Calculations on the (001) surface of YHfAu5 in P4/nmm with the study of adsorption in HSE06 (starting from r²SCAN's structures) yield an energy of oxygen adsorption with the Heyd–Scuseria–Ernzerhof (HSE06) functional of 2.84 eV.

With r²SCAN+U ΔSCF, scaled to measurement, we obtain for Ba3Li8N12Si4Sr3 in P2, #3 (site: Sr1) a predicted lowest Ce³⁺ 4f → 5d excitation energy of 2.15 eV.

Calculations on the (101) surface of Cu3S2 in P-42_1m, #113 with r2SCAN yield a work function Φ of 5.5 eV.

Measurements on N2O4 (Im-3) find a volume of 12.94 Å³/atom (100 K, diffraction). Calculations on cubic N2O4 with r²SCAN+rVV10 yield a volume per atom of 12 Å^3/atom.

Calculations on Rh4VZn5 in Cmmm, #65 with r2SCAN yield a bulk modulus K of 178 GPa.

With r²SCAN+rVV10, we obtain for the (101) surface of CaGaSe8Y3Zn in Pmn2_1, #31 an E_surf of 0.7 J m-2.

With PBEsol, we obtain for Ba2Bi3Mg3 in P6_3/mcm, #193 a net magnetization of 0.0 μB/atom.

With PBEsol, we obtain for Co4Ni15OsPt20 in I4/m, #87 a net magnetization of 0.6 μB/atom.

With r²SCAN+U+rVV10, we obtain for O2Sr in I4/mmm, #139 a net magnetization of 0.0 μB/atom.

Calculations on N on O's site in HfOSe in P213 with the study of a defect (r²SCAN, along one configuration coordinate) yield a room-temperature linewidth of the acceptor emission band of 0.36 eV and a HR factor of the defect of 13.9.

With the study of a defect in DD-RSH-CAM (with r²SCAN's lattice and size correction), we obtain for interstitial H in Li7Cd5GaGe3O16 in P1 an E_C − E_D of interstitial hydrogen (DD-RSH-CAM) of 0.09 eV, a defect acceptor level above the VBM (DD-RSH-CAM) of 4.95 eV, a distance of the deepest charge transition level from the closer band edge, calculated with DD-RSH-CAM of 0.09 eV and a ΔE_form(H_i, q = +1, E_F = E_VBM) from DD-RSH-CAM with a H2(g) reservoir of -3.48 eV.

Calculations on O4Sn2Ti in P4_2/mbc, #135 with HSE06 yield a formation enthalpy of -2.1 eV/atom.

Calculations on C5SbTi6 in R3m, #160 with r²SCAN, with faces that a learned potential relaxed and DFT didn't yield a formation energy of a 5 nm nanoparticle from MLIP-relaxed slabs (no DFT relaxation) of -0.726 eV/atom.

Calculations on O12RbZr6 in R-3, #148 with r2SCAN yield a net magnetization of 0.0 μB/atom.

With r2SCAN, we obtain for the (0001) surface of BaO4SiSr in P3, #143 (remark: may be polar) an E_surf of 1.6 J m-2.

Calculations on Al3Mn2Si in C2, #5 with r2SCAN yield a maximum atomic magnetic moment μ_max of 2.50 μB, a magnetization of 0.00 T, a magnitude of the spin polarization at the Fermi level of 0.00 % and an energy of the lowest non-ferromagnetic order relative to the ferromagnetic state of -98 meV per magnetic atom.

With r2SCAN, we obtain for PdSe2Zn in P4_2/mmc, #131 a net magnetization of 0.0 μB/atom.

With r2SCAN, we obtain for N10OZr10 in P3, #143 (remark: with most of the surface rearranged) a degree of elongation of the equilibrium particle shape of 1, a flatness of the equilibrium crystal shape of 2.37, a largest {hkl} Wulff area fraction of 51 %, a ⟨γ⟩_Wulff of 1.40 J m-2, an E_f of a 5 nm nanoparticle of -1.851 eV/atom and an equilibrium crystal shape (ECS) sphericity Ψ of 0.81.

Calculations on CoFe7Si4O16 in Pc with r²SCAN+U yield a D_calc of 4.41 g/cm³ and a decomposition energy (negative if stable) of 4 meV/atom.

With a learned potential (on structures that it relaxed and DFT didn't), we obtain for Cl3PbTl in Pnma, #62 (ion: Cl, by: vacancy, directions: 3) a Cl vacancy migration barrier for 3D diffusion (machine-learning potential) of 0.24 eV.

With r2SCAN, we obtain for perovskite CaRhO3 in Pnma a formation enthalpy of -1.9 eV/atom.

Experiment gives GeS2 (Fdd2) a density of 2.94 g/cm³ (orthorhombic, 287 K). Experiment gives GeS2 (phase not stated) a cohesive energy of 3.63 eV per atom (heats of formation). Calculations on orthorhombic GeS2 with r²SCAN+rVV10 yield a D_calc of 2.99 g/cm³, a decomposition energy (negative if stable) of 6 meV/atom and an atomization energy per atom of 3.80 eV/atom.

With HSE06, we obtain for rock-salt CaTe a net magnetization of 0.0 μB/atom.

Calculations on Co3GaSn2 in P6/mmm, #191 with r2SCAN yield a maximum atomic magnetic moment μ_max of 1.18 μB, a magnetization of 0.00 T, a magnitude of the spin polarization at the Fermi level of 0.00 % and an energy of the lowest non-ferromagnetic order relative to the ferromagnetic state of -28 meV per magnetic atom.